First-principles data

Compound & Symmetry & System & Theory & Remark & Top optical phonon [cm-1] & experiment \\
\hline
ordered Hg0.5Zn0.5S & P3m1 & - & PBE & without LO-TO splitting & 306 & - \\
HfCo2 & Fd-3m & pressurized to 6 GPa & PBE & without LO-TO splitting & 337 & - \\
Rb3Sb2Cl9 & P321 & - & PBEsol & without LO-TO splitting & 299 & - \\
D022 TaAl3 & - & - & LDA & without LO-TO splitting & 372 & - \\
SrAgAs & P63/mmc & ε_[1-100] = +2.4%, uniaxial & r2SCAN & without LO-TO splitting & 170 & - \\
NiCl2 & - & isolated sheet, +1.2% equibiaxial in-plane strain & PBEsol & without LO-TO splitting & 264 & - \\
zinc-blende InAs & - & [111] axis strained by +2%, remaining dimensions unchanged & r2SCAN & without LO-TO splitting & 205 & unstrained InAs (zinc blende, F-43m): highest zone-centre phonon 217.3 cm⁻¹ (300 K, Raman) \\
PbS & - & isolated sheet & AM05 & without LO-TO splitting & 268 & - \\
zinc-blende InP & F-43m & +2.4% shear strain between [110] and [001] & PET-OMAD-S (machine-learned potential) & without LO-TO splitting & 297 & unstrained InP (zincblende, F-43m): highest zone-centre phonon 308.2 cm⁻¹ (4.2 K, quoted from earlier work) \\
Cs2SnCl3I3 & R3m & - & SevenNet-l3i5 (machine-learned potential) & without LO-TO splitting & 266 & - \\
CoNiCu2 & R-3m & - & EAM (force field) & without LO-TO splitting & 303 & - \\
SrAl2TiO6 & P4/mmm & - & MACE-MPA-0 (machine-learned potential) & without LO-TO splitting & 875 & - \\